rev-vdW-DF2 gives NaPbP [P63mc] a volume of 27.1 A^3/atom.
PBE0 predicts that monoclinic SrIF5 [Cm, no. 8] has a volume of 15.4 A^3/atom.
r2SCAN predicts that tetragonal magnesium cobalt gallium germanide Mg2CoGaGe2 [P-4m2, no. 115] has a volume of 16.4 A^3/atom.
r2SCAN+rVV10 gives trigonal strontium magnesium zinc phosphide SrMgZnP2 [P3m1, no. 156] a volume of 21.6 A^3/atom.
r2SCAN+rVV10 predicts that orthorhombic Cs2Te2S [Pnma, no. 62] has a volume of 39.1 A^3/atom.
r2SCAN predicts that Ba3GaN3 [P21/c] has a volume of 20.0 A^3/atom.
r2SCANh predicts that tetragonal AlZnK2As2Cl [I-4m2, no. 119] has a volume of 25.2 A^3/atom.
r2SCAN gives NaCl-type TlBr a volume of 37.3 A^3/atom. As measured, TlBr (Pm-3m) has a volume of 31.52 Å³/atom (diffraction).
r2SCAN+rVV10 gives MgAl2Te4 [Amm2] a volume of 32.3 A^3/atom.
r2SCAN gives cubic TmHO [P-43m, no. 215] a volume of 12.1 A^3/atom.
r2SCAN gives tetragonal scandium thallium oxide Sc5Tl2O2 [P4/mmm, no. 123] a volume of 18.6 A^3/atom.
optB86b-vdW predicts that cubic PtGeTe [P213, no. 198] has a volume of 20.9 A^3/atom.